Sn₃PbF₈ in Pm3̄m was studied in PBEsol, where its average electronic part of the relative permittivity equals 3.757, its mean long-wavelength refractive index equals 1.938 and its refractive index difference n_e − n_o equals 0.000.
A neutral O interstitial in HfGeSi4N8 in I-4 (28-atom cell) was studied in PBEsol, where its theoretical widest band gap in the vicinity of the Fermi level equals 2.480 eV and its theoretical electronic gap between occupied and empty levels equals 2.480 eV.
Within PBE0@PBE, boron nitride in P6̄m2 is found to have a theoretical band gap E_g of 6.42 eV. In experiments on BN (P-6m2), the optical gap is 6.04 eV (deep-UV cryogenic micro-photoluminescence of the exciton).
Within PBE0@PBE, 4H-SiC in P63mc is found to have a theoretical E_g (direct) of 5.067 eV. In the lab, SiC (cubic, F-43m) shows a smallest direct gap of 6.0 eV (300 K).
Sn replacing In (Sn_{In}) (site 3 of 3) in a sheet of In₃GaSe₄ (16.7% Sn) was studied in PBEsol, where its z_max − z_min of the atomic positions equals 5.412 Å, its ⟨d_NN⟩ (dopant site, 4-fold coordination) equals 2.737 Å and its per-atom area change ΔA/A_0 equals 1.139 %.
PtPdTe4 in P21/c was studied in SevenNet-l3i5 (machine-learned potential), where its V/N equals 25.1 Å³ per atom.
Within PBE, Zn₂SnGeO₆ in R3 is found to have a harmonic mean of the directional hole effective masses of 2.352 m_e and a mixing enthalpy with respect to R3̄ ZnSnO₃ and R3̄ ZnGeO₃ of 10.65 meV/atom.
A neutral vacancy on the Sn sublattice (V_{Sn}) in tin monoxide in Pmn2₁ (under +2.4% of biaxial strain in the (010) plane, 32-atom cell, Sn-rich) was studied in r²SCAN (remark: doubtful: it includes the strain energy of another functional's geometry), where its defect formation energy equals 3.33 eV.
Within PBE+D3(BJ), an atomically thin sheet of HfZrS₃Te in Cm (1 layer) is found to have a heat of formation of -1.36 eV per atom.
N replacing O (N_{O}) (site 2 of 5) in B-type scandium oxide (1 in 18) was studied in LDA, where its total spin magnetic moment of the cell equals 1 Bohr magnetons and its largest on-site spin moment equals 0.696 Bohr magnetons.
Within PBEsol, a (100)-oriented film of MgZn₂Te₃ (about 11 Å thick ({110} on the underlying cubic axes), with S for the outermost Te) is found to have a mean distance to the closest neighbouring atom of 2.471 Å, a z_max − z_min of the atomic positions of 8.265 Å and a distance from a substituted site to the nearest host atom in the film of 2.296 Å.
Within PBE, a (010) slab of ScNbSi₂ in Pmc2₁ (10.4 Å film) is found to have a mean distance to the closest neighbouring atom of 2.532 Å, a slab thickness d between the centres of the outermost atoms of 9.410 Å and a minimum atomic pair distance r_min of 2.389 Å.